Calculated properties

When RbBa2TaO5 [Immm] is calculated with DFT (PBEsol) (remark: without LO-TO splitting), the highest Γ-point phonon frequency is 671 cm^-1.

We ran r2SCAN meta-GGA on Ta3CrRu4 [Im-3m] (remark: without LO-TO splitting) and found that its highest Γ-point phonon frequency is 254 cm^-1.

We ran r2SCAN meta-GGA on Hf2Ti2O [P4/mmm] (remark: without LO-TO splitting) and found that its highest Γ-point phonon frequency is 474 cm^-1.

We ran rVV10 on CaAgSI [R-3m] (remark: without LO-TO splitting) and found that its highest Γ-point phonon frequency is 268 cm^-1.

We ran DFT (PBEsol) on MgAl2Se4 [I-42m] (remark: without LO-TO splitting) and found that its highest Γ-point phonon frequency is 411 cm^-1.

When ordered Zr0.25Ti0.75S2 [R-3m] is calculated with DFT (PBEsol) (remark: without LO-TO splitting), the highest Γ-point phonon frequency is 373 cm^-1.

We ran HISS+SOC on L10 PdCu (remark: without LO-TO splitting) and found that its highest Γ-point phonon frequency is 211 cm^-1.

When CaAgSb [F-43m] is calculated with DFT (PBEsol) (remark: without LO-TO splitting), the highest Γ-point phonon frequency is 185 cm^-1.

We ran DFT (PBEsol) on ordered Sc0.25Al0.75N [R3m] (remark: without LO-TO splitting) and found that its highest Γ-point phonon frequency is 805 cm^-1.

When Cu2ZnCl4 [P-42m] (constrained to the Cu2ZnBr4 lattice) is calculated with r2SCAN meta-GGA (remark: without LO-TO splitting), the highest Γ-point phonon frequency is 249 cm^-1.

We ran PET-MAD-S 1.6 (machine-learned potential) on In2GaAlP4 [P3m1] (P = 6 GPa) (remark: without LO-TO splitting) and found that its highest Γ-point phonon frequency is 477 cm^-1.

When ZrS2 [P6_3mc] (ε_biax = -1.5% in the (0001) plane) is calculated with rev-vdW-DF2 (remark: without LO-TO splitting), the highest Γ-point phonon frequency is 351 cm^-1. In experiments on unstrained ZrS2 (1T trigonal, P-3m1), the highest zone-centre phonon is 334 cm⁻¹ (300 K, micro-Raman spectroscopy).

We ran r2SCAN meta-GGA on La3Hg2 [I4/mmm] (remark: without LO-TO splitting) and found that its highest Γ-point phonon frequency is 90 cm^-1.

We ran DFT (PBEsol) on NbO [Pm-3m] (remark: without LO-TO splitting) and found that its highest Γ-point phonon frequency is 511 cm^-1.

When AlAs [P4_2/mnm] is calculated with DFT-LDA (remark: without LO-TO splitting), the highest Γ-point phonon frequency is 380 cm^-1. As measured, AlAs (zinc blende, F-43m) has a highest zone-centre phonon of 363 cm⁻¹ (Raman).

When CsKTiF6 [P312] (on the lattice of CsKZrF6) is calculated with DFT (PBEsol) (remark: without LO-TO splitting), the highest Γ-point phonon frequency is 568 cm^-1.